| Compound | Symmetry | Case | Functional | Remark | Calculated VBM–CBM gap [eV] | experiment |
|---|---|---|---|---|---|---|
| hexagonal ZnBeSe2 | P63mc | - | HSE06 | - | 3.31 | - |
| α-quartz-type GaAsO4 | - | - | HSE06 | - | 5.41 | - |
| rhombohedral TlLaTe2 | R3m | - | r2SCAN | - | 1.40 | - |
| trigonal TeS2 | P-3m1 | - | HSE06 | - | 0.66 | - |
| AgBiS2 | R-3m | - | HSE06 | - | 1.08 | AgBiS2 (cubic distorted rocksalt, Fm-3m): optical gap 0.9 eV (bulk) |
| monoclinic PbBr2 | P21/m | - | HSEsol | - | 3.53 | PbBr2 (Pnma): band gap 4.1 eV (8 K, two-photon excitation spectroscopy) |
| monoclinic La2PoI4 | C2/m | - | DD-r2SCANH with spin-orbit coupling | - | 1.86 | - |
| CsCl-type CsBr | Pm-3m | - | DD-RSH-CAM with spin-orbit coupling | - | 7.32 | band gap 7.3 eV |
| trigonal PbHfCl6 | P-31c | - | DD-r2SCANH with spin-orbit coupling | - | 4.90 | - |
| hexagonal ThAu2 | P6/mmm | - | PBE | - | 0.00 | - |
| ilmenite-type NaBiO3 | - | - | r2SCANh | - | 2.57 | band gap 2.6 eV |
| cubic antiperovskite Mg3SbN | - | start: r²SCAN | GW (G0W0@r2SCAN) | - | 1.73 | Mg3SbN (Pm-3m): smallest direct gap 1.3 eV (film, 295 K, optical absorption onset) |
| orthorhombic Ba4CaPtIn2 | Fmmm | no spin | r2SCAN | - | 0.00 | - |
| trigonal Nd2TeS2 | P-3m1 | - | PBE | 4f levels left out | 1.60 | - |
| orthorhombic Ca2C3 | Fdd2 | - | HSE06 | - | 1.49 | - |
| Cu2ZnGeTe4 | I-4 | - | HSE06 | - | 0.55 | - |